First-principles data

rVV10 run on Al1 As1 B1 N1 [P3m1, no. 156] finished: unit-cell parameter a = 3.063 Å, c-axis lattice parameter = 13.80 Å, crystal density = 3.753 g cm⁻³, average nearest-neighbor distance ⟨dNN⟩ = 1.957 Å
optB88-vdW run on VAsBr [P3m1] finished: density of states N(E) averaged over approximately EF ± 0.2 eV = 0.713 states/eV per atom, ⟨vF⟩ = 2.109 10⁵ m/s, spin polarization near EF = 26.00 %, maximum local spin moment = 0.723 μB
PW91 run on LuYTi2O6 [P4/mmm] (remark: doubtful: it includes the strain energy of another functional's geometry) finished: E_form = -3.00 eV per atom
PBEsol run on CaCl2-type CaBr2, +1.2% biaxial strain parallel to (100) finished: cell volume per atom = 32.3 Å^3/atom; vs measured: unstrained CaBr2 (Pnnm): volume = 32.74 Å³/atom (diffraction)
LDA run on Se1 Te1 Zr1 [P6_3mc, no. 186] (remark: doubtful) finished: density of states N(E) averaged over approximately EF ± 0.2 eV = 0.279 states/eV per atom
vdW-DF-cx run on hcp Cu [P6_3/mmc, no. 194] (remark: without LO-TO splitting) finished: highest optical phonon frequency at Γ = 281 cm-1
PBE run on C2 Hf1 Nb1 [P-6m2, no. 187] finished: crystal density = 10.03 g cm⁻³, average nearest-neighbor distance ⟨dNN⟩ = 2.280 Å, unit-cell parameter a = 3.206 Å, c-axis lattice parameter = 10.99 Å, ⟨d⟩ from the Hf site to its 6 NNs = 2.327 Å
rev-vdW-DF2 run on C5 Ge1 Pb6 [P3m1, no. 156] finished: crystal density = 9.095 g cm⁻³, average nearest-neighbor distance ⟨dNN⟩ = 2.349 Å, unit-cell parameter a = 3.828 Å, c-axis lattice parameter = 19.79 Å, average distance from the Pb site to its first coordination shell = 2.329 Å
PET-OMAD-S (machine-learned potential) run on ordered Hf0.5Zr0.5Si [P2_1/c, no. 14] finished: bulk modulus B0 = 140 GPa
PBE run on C2 F1 Ti3 [P-4m2, no. 115] finished: cell volume per atom = 11.7 Å^3/atom
MACE-MPA-0 (machine-learned potential) run on InSn3 [Fm-3m] finished: E_form = 0.05 eV per atom
r2SCAN run on Cu2In3 [C2/m] finished: density of states N(E) averaged over approximately EF ± 0.2 eV = 0.346 states/eV per atom
PBE run on ilmenite-type MgSnO3 finished: conduction-band effective mass = 0.29 m_0
PBEsol run on IrCuAl [P3m1] finished: N(EF) = 0.400 states/eV per atom, ⟨vF⟩ = 5.646 10⁵ m/s
vdW-DF run on Ba1 Ni1 Sn1 Te4 [I-4, no. 82], +0.75% biaxial strain parallel to (001) finished: density of states N(E) averaged over approximately EF ± 0.2 eV = 0.434 states/eV per atom
PBEsol run on ordered Hf0.5Ti0.5NbSi4 [Amm2, no. 38] finished: density of states N(E) averaged over approximately EF ± 0.4 eV = 0.412 states/eV per atom
PBE run on N2 Ta1 W1 [Pmm2, no. 25], +1% (010) biaxial strain, out-of-plane dimension fixed finished: density of states N(E) averaged over approximately EF ± 0.2 eV = 0.398 states/eV per atom, ⟨vF⟩ = 5.022 10⁵ m/s
PBEsol run on ordered Sc0.5Al0.5N [C2/m, no. 12], uniaxial ε_[001] = -3%, ε⊥ = 0 finished: lowest zone-centre optic mode frequency (negative when imaginary) = 235.6 cm-1, average high-frequency dielectric constant = 8.094
r2SCAN run on As1 B1 In1 P1 [R3m, no. 160] finished: E_form = -0.02 eV per atom
HSE06@PBE run on tetragonal BiOCl [P4/nmm, no. 129] finished: calculated minimum direct band gap = 4.092 eV; vs measured: smallest direct gap = 3.5 eV (298 K, optical absorption)
SevenNet-l3i5 (machine-learned potential) run on ordered NiGe0.5Si0.5 [P2_1, no. 4] finished: cell volume per atom = 12.3 Å^3/atom
PBEsol run on B3 N1 P2 [Imm2, no. 44], +2% biaxial strain parallel to (100) (remark: doubtful) finished: average high-frequency dielectric constant = 8.678, n∞ (orientational average) = 2.946
PBE run on Ag3 Al2 Cu3 [Pm, no. 6] finished: ⟨d⟩ from the Al site to its 12 NNs = 2.755 Å
SevenNet-l3i5 (machine-learned potential) run on Cr6RuCoN2 [P4/mmm] finished: elastic stiffness constant C44 = 25.89 GPa
PBE run on ordered Sn0.25Si0.75 [P3m1, no. 156] finished: density of states N(E) averaged over approximately EF ± 0.2 eV = 0.084 states/eV per atom
LDA run on Mn1 Pd1 Sb1 [F-43m, no. 216], at the lattice parameters of NiMnSb finished: magnetic moment per atom = 1.31 Bohr magnetons per atom; vs measured: unstrained Mn1 Pd1 Sb1 (C1b, F-43m): saturation moment per atom = 1.32 μB
PET-OMat-S (machine-learned potential) run on N5 Nb4 Zr1 [R-3m, no. 166], pressurized to 6 GPa finished: cell volume per atom = 11.0 Å^3/atom
LDA run on Ge1 S1 Se1 [P3m1, no. 156], -2% uniaxial deformation along [11-20] finished: calculated VBM–CBM gap = 0.00 eV
PBEsol run on HfGeSi2O8 [P1] (remark: doubtful) finished: harmonic mean of the directional hole effective masses = 3.396 m_0
LDA (VWN) run on Hf3 Pt1 [P6_3/mmc, no. 194], pressurized to 2.5 GPa finished: calculated VBM–CBM gap = 0.00 eV
PBE0@PBE run on cubic perovskite CsCaF3 [Pm-3m], +1% biaxial strain in the (001) plane finished: calculated VBM–CBM gap = 10.11 eV
PBE run on Be2 Hg1 S3 [P6_3mc, no. 186] finished: cell volume per atom = 18.0 Å^3/atom